Task: estimate the r²SCAN+rVV10 result for AgBi3 (Imm2, orthorhombic).
Answer: calculated bandgap energy 0.00 eV

Task: estimate the r2SCAN result for Ti2OsO6 (Pmma, orthorhombic).
Answer: cell volume per atom 10.6 Å³ per atom

Task: estimate the r2SCAN result for Tb2Ir3Si (P63/mmc, hexagonal).
Answer: E_f -1.03 eV/atom

Q: What does r2SCAN give for a (0001) slab of AgTaO3 (R-3, rhombohedral)?
A: The ionization potential is 5.57 eV.

Q: What does r2SCAN give for Ni4FeO5 (I4/m, tetragonal)?
A: The E_f is -1.17 eV/atom.

Measurements on HfPt3 (P63/mmc) find a formation enthalpy of -513 kJ/mol (298 K).
Task: estimate the r2SCAN result for D024 HfPt3 (P63/mmc, hexagonal).
Answer: E_f -1.15 eV/atom

Task: estimate the r²SCAN+U result for Al3VO6 (R-3, rhombohedral).
Answer: calculated smallest direct gap 1.48 eV

In the lab, SiC (R3m) shows a volume of 10.33 Å³/atom (diffraction).
Task: estimate the r2SCAN result for SiC (Pm, monoclinic).
Answer: cell volume per atom 10.5 Å³ per atom

Task: estimate the r²SCAN+rVV10 result for the (10-10) surface of wurtzite BeTe (P63mc) (atoms: as cut, against: CdTe).
Answer: ionisation potential from a semi-local functional 4.97 eV and electron affinity at the semilocal level 2.45 eV

Q: What does HSE06 give for HgBe3Te4 (P-4m2, tetragonal)?
A: The calculated smallest direct gap is 1.60 eV.

Task: estimate the r2SCAN result for Zr6Hg6C5 (P-3m1, trigonal).
Answer: energy above the convex hull of competing phases 6 meV atom⁻¹, cohesive energy of the solid 5.06 eV/atom and DOS at E_F 0.31 per eV per atom

Task: estimate the HSEsol result for MgCdTe2 (I-42d, tetragonal).
Answer: calculated bandgap energy 2.38 eV